DFT results

| formula | space group | system | functional | remark | result | lab value |
|---|---|---|---|---|---|---|
| Cd₃ZnS₄ | P4̄3m | - | r2SCAN | - | shear modulus 20 GPa; Young's modulus 55 GPa | - |
| Mo₂SiO₈ | P2/c | - | HSE06 | - | volume 10.5 Å³ per atom | - |
| PtO | P42/mmc | (110) surface | r2SCAN | - | work function 6.19 eV | - |
| HgAu₂SiTeSe₃(001) surface | Cm | - | r2SCAN+rVV10 | may be polar | surface energy 0.51 J/m² | - |
| InAl₂As₃ | P3m1 | - | r2SCANh | - | formation energy -0.55 eV per atom | - |
| Cd3ZnSe4 | P-43m | - | at 0 K, r2SCAN | - | largest clamped Pockels coefficient r 4.37 pm/V; clamped n³r over the permittivity along the field in the best direction 7.29 pm/V; largest clamped n³r 73.3 pm/V | - |
| SrSCl | C2/m | - | r2SCAN+U | - | volume 31.6 Å³ per atom | - |
| Y₄TeS₂(101̄7) surface | R3̄m | - | r2SCAN+rVV10 | - | surface energy 0.81 J/m² | - |
| In₂BiTe | R3̄m | - | r2SCAN+rVV10, for its lowest face | - | surface energy 0.39 J/m²; work function 4.35 eV | - |
| Sr₃Al₂P₄ | C2/c | - | r2SCAN+rVV10 | - | shear modulus 34 GPa; Young's modulus 86 GPa | - |
| calcium-ferrite-type CaGa₂O₄(001) surface | - | - | r2SCAN+rVV10 | - | surface energy 1.58 J/m² | - |
| Ba₂NiTeO₆ | Fm3̄m | - | r2SCAN+U | - | bulk modulus 135 GPa | Ba2NiTeO6 (12-layer polytype, R-3m): bulk modulus 102 GPa (powder, synchrotron XRD in diamond anvil cell) |
| 14H-SiC | P3m1 | - | Boltzmann equation in r2SCAN | - | mean width of the phonons, as a share of their frequency, in r2SCAN at 300 K 0.1 %; mean lattice thermal conductivity at 300 K by the Boltzmann equation in r2SCAN 339.11 W/(m K) | SiC (6H, P63mc): thermal conductivity 4.9 W/(cm K), or 490 W/(m K) (293 K, doping 1e17 cm-3) |
| SrO₂ | Immm | - | HSE06 | - | calculated band gap 4.19 eV | - |
| Be₂Ge₂Sb₃P | C2 | carriers: both | HSE06 with spin-orbit coupling where it matters, at 300 K | - | density-of-states mass of the electrons in HSE06 0.34 mₑ; density-of-states mass of the holes in HSE06 0.25 mₑ | - |
| Y₂Zn₁₇ | R3̄m | - | r2SCAN | - | magnetic moment 0.00 μB per atom | - |